{"formula": "Hf2Pt2S7Se", "sg": "#8", "xc": "PBE0", "calculated electronic band gap [eV]": 2.05}
{"formula": "Pd6GeSi2", "sg": "#174", "case": "at 9 GPa", "xc": "SCAN", "density of electronic states g(E) within roughly 0.2 eV on either side of the Fermi level [states/eV per atom]": 0.209}
{"formula": "cadmium telluride (CdTe)", "sg": "#186", "xc": "PET-OMat-S (machine-learned potential)", "mean atomic volume [Å^3/atom]": 36.4, "observed": "CdTe (F-43m): volume = 34.01 Å³/atom (diffraction)"}
{"formula": "AgLi3H8N4", "sg": "#82", "case": "-3% biaxial strain in the (001) plane", "xc": "DFT-PBEsol", "lattice parameter a [Å]": 4.729, "lattice parameter c [Å]": 11.30, "ρ_calc [g/cc]": 2.534, "average distance from each atom to its closest neighbor [Å]": 1.303, "min. Ag–1NN distance [Å]": 2.379, "largest Ag–ligand distance in the first coordination shell [Å]": 2.722}